| crystal | symmetry | system | functional | remark | atomic volume [Å3/atom] | experimental value |
|---|---|---|---|---|---|---|
| BaFe2P2I2 | Immm | ε_[100] = -0.5%, uniaxial | MACE-MPA-0 (machine-learned potential) | doubtful: it relaxed to a cell whose proportions differ from the given one's by over 8% | 30 | - |
| chromium(II) chloride (CrCl2) | Pnn2 | - | PBEsol | - | 22 | CrCl2 (Pnnm): volume 23.00 Å³/atom (diffraction) |
| Mg2ZnN2 | I4/mmm | - | PBEsol | - | 12 | - |
| TaVN2 | P-6m2 | - | SCAN | - | 10 | - |
| SiGe9 | Imm2 | -1% isotropic strain within the (100) plane | Tersoff (force field) | - | 22 | - |
| CuPt-ordered Ga2PAs | R3m | -1.5% uniaxial strain along [0001] | PBE | - | 22 | - |
| MnFeCo3Ni3 | R-3m | +0.75% isotropic strain within the (0001) plane | MEAM (force field) | - | 11 | - |
| Y3C2Br | P-3m1 | - | optB88-vdW | - | 20 | - |